DFT results

Formula & Symmetry & System & Theory & Remark & Result & observed \\
\hline
V2FeGa & Ama2 & neutral Fe-on-V antisite (site 1 of 2), 32-atom cell, from the pure elements & hybrid DFT (HSE06) & doubtful: it includes the strain energy of another functional's geometry & defect formation energy 1.96 eV & - \\
ZnInF₅ & C2/c, #15 & neutral In-on-Zn antisite defect, 28-atom cell, from the pure elements & SevenNet-0 (machine-learned potential) & - & defect formation energy -0.26 eV & - \\
Sc4GaC2Sb & P-6m2 & (11-20) surface, 6.6 Å film & hybrid DFT (HSE06) & doubtful: it includes the strain energy of another functional's geometry & surface formation energy 1.37 J/m2 & - \\
scheelite-type YVO4 & I41/a & Ag substituting for Y, 1 in 4 & hybrid DFT (HSE06) & - & calculated maximum gap around the Fermi energy 2.559 eV; calculated HOMO-LUMO gap 1.557 eV; total magnetization of the cell 2 μ_B; highest spin magnetic moment among all atomic sites 0.722 μ_B & undoped YVO4 (I41/amd): band gap 3.78 eV (optical absorption) \\
LuZnSn2 & P4/nmm & (100) surface, 4.3 Å film & vdW-DF2 & doubtful: it includes the strain energy of another functional's geometry & surface formation energy 0.38 J/m2 & - \\
Au₆AgIn₃ & P2₁/m, #11 & - & DFT-PBEsol & - & cell parameter a 8.398 Å; b-axis lattice constant 4.629 Å; cell parameter along the c axis 10.35 Å & - \\
orthorhombic AgInSe₂(100) & - & 3.7 Å film & rMS-RPBEl & - & conduction band minimum below the vacuum level 3.44 eV & - \\
Mg₂GePbP₄ & I4̄, #82 & - & MACE-MPA-0 (machine-learned potential) & - & C44 25.02 GPa; Hill-averaged Poisson ratio 0.367; aggregate compressional wave velocity V_P 4.848 km s⁻¹; transverse elastic wave velocity in the polycrystal 2.222 km s⁻¹; Debye temperature derived from elastic moduli 255.8 K & - \\
CsK2Br3 & Immm & neutral Cs-on-K antisite, 30-atom cell, from the pure elements & PET-OMat-S (machine-learned potential) & - & defect formation energy -0.06 eV & - \\
Ti2PS2 & R-3m & sheet, 1 layer & rVV10 & - & D(E) averaged from about 0.2 eV below to about 0.2 eV above E_F 0.507 states/eV per atom & - \\
Nb₃CrFe₈ & Cm, #8 & - & hybrid DFT (HSE06) & doubtful: the cell isn't fully relaxed & D(E) averaged from about 0.4 eV below to about 0.4 eV above E_F 0.540 states/eV per atom; spin polarisation in the vicinity of the Fermi level -12.02 %; highest spin magnetic moment among all atomic sites 3.743 μ_B & - \\
CrIr₅RhPd & P4/mmm, #123 & - & DFT-PBEsol & - & D(E) averaged from about 0.4 eV below to about 0.4 eV above E_F 1.010 states/eV per atom; spin polarisation in the vicinity of the Fermi level 7.63 %; highest spin magnetic moment among all atomic sites 0.731 μ_B; alloy formation enthalpy from the P4/mmm parent compounds CrRh₆Pd and CrIr₆Pd 10.81 meV/atom & - \\
Pb3CdS2Se2 & R-3m & - & DFT-PBEsol & - & volume 25.3 Å3/atom & - \\
CrAsTe(001) & P2₁3, #198 & 9.4 Å film & DFT-PBEsol & - & average nearest-neighbor distance 2.508 Å; geometric slab thickness excluding atomic radii 7.846 Å; shortest nearest-neighbor distance 2.406 Å & - \\
BaPb₃Ca₄Te₈ & I4/mmm, #139 & - & hybrid DFT (HSE06) & - & mass density 5.772 g/cc; average nearest-neighbor distance 3.236 Å; cell parameter a 9.241 Å; cell parameter along the c axis 13.07 Å; average bond length from Ba to its 6 closest atoms 3.350 Å; average bond length from Pb to its 6 closest atoms 3.240 Å & - \\
Y₆As₅Bi & C2/m, #12 & - & DFT-PBEsol & - & compression modulus 78 GPa & - \\
TaRhNiCu(100) & I4̄m2, #119 & 3.8 Å film & DFT (r2SCAN) & - & surface formation energy 2.62 J/m2 & - \\
Ca₂AlSi(010) & Amm2, #38 & 19.9 Å film & DFT-PBEsol & - & D(E) averaged from about 0.2 eV below to about 0.2 eV above E_F 0.448 states/eV per atom & - \\
ordered HfS₀.₄Se₁.₂Te₀.₄ & P3m1, #156 & neutral Se-site vacancy (site 1 of 6), 45-atom cell, from the pure elements & HSE06+D3(BJ) & doubtful: it includes the strain energy of another functional's geometry & defect formation energy 4.59 eV & - \\
BiSbIn₂O₆ & R3, #146 & - & DFT (LDA) & - & electron band mass 1.33 m0 & - \\
Cu₅AlZnGa & Fmm2, #42 & - & DFT-PBEsol & doubtful: the cell and its end members may not have kept one structure & alloy formation enthalpy from the I4/mmm parent compounds Cu₅Zn₂Ga and Cu₅Al₂Ga -2.007 meV/atom & - \\
Ba2ZrTaO6 & Fm-3m & - & DFT (r2SCAN) & - & mass density 7.474 g/cc; average nearest-neighbor distance 2.216 Å; cell parameter a 8.297 Å; average bond length from Ta to its 6 closest atoms 2.024 Å; average bond length from Zr to its 6 closest atoms 2.125 Å & - \\
BaIn₂Ir₄Sn₄ & I4̄2m, #121 & Ga-on-Sn substitution, 1 in 12 & DFT (r2SCAN) & - & cell parameter a 7.113 Å; cell parameter along the c axis 9.586 Å; average bond length at the dopant site (4 nearest neighbors) 2.600 Å; relative change in volume per atom -0.865 % & - \\
Nb₅Se₄ & I4/m, #87 & Pt-on-Nb substitution (12-fold site), 6.67% Pt & HISS & - & D(E) averaged from about 0.4 eV below to about 0.4 eV above E_F 0.372 states/eV per atom & - \\
Ca2SnS4 & Ama2 & neutral Sn vacancy, 28-atom cell, from the pure elements & DFT-PBEsol & - & defect formation energy 3.25 eV & - \\
Mg₂WO₅ & Cmcm, #63 & N-on-O substitution (3-fold site), 1 in 30 & DFT-PBEsol & - & total magnetization of the cell 1 μ_B; highest spin magnetic moment among all atomic sites 0.528 μ_B & - \\
La₅Ru₂Sn & Fmmm, #69 & - & HISS & - & D(E) averaged from about 0.4 eV below to about 0.4 eV above E_F 0.726 states/eV per atom & - \\
Fe₃Ni(0001) & R3̄m, #166 & 4.0 Å film & DFT-PBEsol & - & D(E) averaged from about 0.2 eV below to about 0.2 eV above E_F 0.982 states/eV per atom; spin polarisation in the vicinity of the Fermi level -59.59 %; highest spin magnetic moment among all atomic sites 2.889 μ_B & - \\
SrNiSi₂ & - & (112̄0) slab, about 10 Å thick (on the ordered crystal's own axes), with Pd for the outermost Ni & DFT-PBEsol & - & work function Φ 3.49 eV & - \\
Hf₃AlN & Cmcm, #63 & In-on-Al substitution, 1 in 6 & hybrid DFT (HSE06) & - & substitutional energy 0.58 eV & - \\
PtNi₈(110) & I4/mmm, #139 & 10.6 Å film & DFT (r2SCAN) & - & average nearest-neighbor distance 2.436 Å; geometric slab thickness excluding atomic radii 8.911 Å; shortest nearest-neighbor distance 2.403 Å & - \\
ordered SnW₀.₅Mo₀.₅S₄ & P3m1, #156 & - & B1WC & - & calculated maximum gap around the Fermi energy 0.609 eV; calculated HOMO-LUMO gap 0.609 eV & - \\